Calculated properties

Hf4N4AtBr3 in Fmm2
functional: HSE06+D3(BJ)
average volume per atom: 21.6 Å³/atom

CaZnGe in P63/mmc
functional: HSEsol
computed energy gap: 0.00 eV

MgGa<sub>2</sub>Si<sub>2</sub> in I4/mmm
functional: PBEsol
density of states N(E) averaged over approximately E<sub>F</sub> ± 0.2 eV: 0.342 states/eV per atom

Hg<sub>2</sub>Zn<sub>4</sub>S<sub>3</sub>Se<sub>3</sub> in P3m1
functional: PBEsol
θ<sub>D</sub> from elastic constants: 233.7 K

aluminum sulfide in Imm2
functional: r²SCAN
isotropic shear modulus μ (Hill approximation): 24.46 GPa
Young's modulus E in the Hill approximation: 59.74 GPa
VRH Poisson's ratio: 0.221
longitudinal sound speed in the polycrystalline material: 5.468 km s⁻¹
polycrystalline shear wave velocity: 3.272 km s⁻¹

AuCu4In in F-43m
functional: r²SCAN
average volume per atom: 14.0 Å³/atom

CaYAgGa in F-43m
functional: PBEsol
average volume per atom: 23.0 Å³/atom

LuTi<sub>2</sub>InC in P4/mmm
functional: PET-OMat-S (machine-learned potential)
lowest ω<sub>opt</sub>(Γ) (< 0 if imaginary): 96.35 cm⁻¹

MgCd<sub>2</sub>Sn in P4/mmm
functional: PBEsol
formation enthalpy: -0.07 eV atom⁻¹

BaSnS<sub>2</sub> in Pm
functional: PBEsol
remark: doubtful
total (electronic + ionic) dielectric constant: 21.9

TaNbCN in R3m
functional: r²SCAN
ρ(300 K): 29.5 μΩ cm

Hf2W3VC6 in P3m1
functional: LDA (VWN)
computed energy gap: 0.00 eV

MoPdNi2Ge2 in P4mm, -1.5% uniaxial strain along [001]
functional: TASK
density of states N(E) averaged over approximately E<sub>F</sub> ± 0.2 eV: 0.754 states/eV per atom

titanium ditelluride in Fd-3m
functional: HSEsol
average volume per atom: 26.7 Å³/atom
measured: TiTe2 (P-3m1): volume = 26.76 Å³/atom (diffraction)

ordered Cd<sub>0.5</sub>Hg<sub>0.25</sub>Zn<sub>0.25</sub>Se<sub>0.5</sub>S<sub>0.5</sub> in Pmm2
functional: OFR2
formation enthalpy: -0.59 eV atom⁻¹

GeGaSbSe in P3m1
functional: TPSSh
computed minimum direct band gap: 0.786 eV